DFT results

We ran r2SCAN+rVV10 on a neutral Mg vacancy in Mg2MnN2 [Ibam] and found that its net magnetic moment of the vacancy supercell relative to the pristine supercell is 2 μ_B.
We ran the study of a defect (r2SCAN+rVV10, along one configuration coordinate) on N on O's site in TaOBr3 [P42/mnm] and found that its room-temperature linewidth of the acceptor emission band is 0.53 eV and its Huang-Rhys factor of the defect is 18.7.
We ran r2SCAN on interstitial helium in Pt4Pd2CsSi4 [I4/mmm] (remark: in a cell of 22 atoms) and found that its binding energy (BE) of one additional He atom is -0.84 eV and its relaxation volume of one He interstitial is 23.4 Å3.
We ran r2SCAN+rVV10 on the (100) face of Be3Ba4SiO6N2 [C2/m] and found that its semilocal IP is 1.33 eV and its E_vac − E_CBM (semilocal DFT) is -1.71 eV.
We ran PBEsol on the (110) face of Al2RhNi [Fm-3m] (spin polarisation off) and found that its surface energy is 1.73 J/m².
When Ti2Hf3Si3 [P6_3/mcm] is calculated with r2SCAN, the bulk modulus K is 150 GPa.
When TaBr3 [Pm-3m] is calculated with r2SCAN+rVV10, the ΔHf is -0.99 eV per atom.
When PbBr2 [P-3m1] is calculated with HSE06+D3, the calculated energy band gap is 3.12 eV. Experimentally, PbBr2 (Pnma) has an optical gap of 3.93 eV (8 K, two-photon excitation spectroscopy).
We ran r2SCAN on Sc10CsTe12 [P2_1/m] and found that its density ρ is 5.03 g/cc, its signed distance to the hull of all other phases (positive above) is 6 meV/atom, its cohesive energy per atom is 4.37 eV per atom and its electronic DOS g(EF) is 0.58 per eV per atom.
When CdTl2O2 [P6_3mc] is calculated with r2SCAN, the r2SCAN high-frequency relative permittivity is 7.75.
When Cu4Ca3SrN4 [P-4m2] is calculated with DD-r2SCANH with spin-orbit coupling, the DD-r2SCANH minimum direct gap minus fundamental gap is 0.00 eV.
We ran r2SCAN on Zr2MoAl3 [P4/mmm] and found that its bulk modulus K is 122 GPa.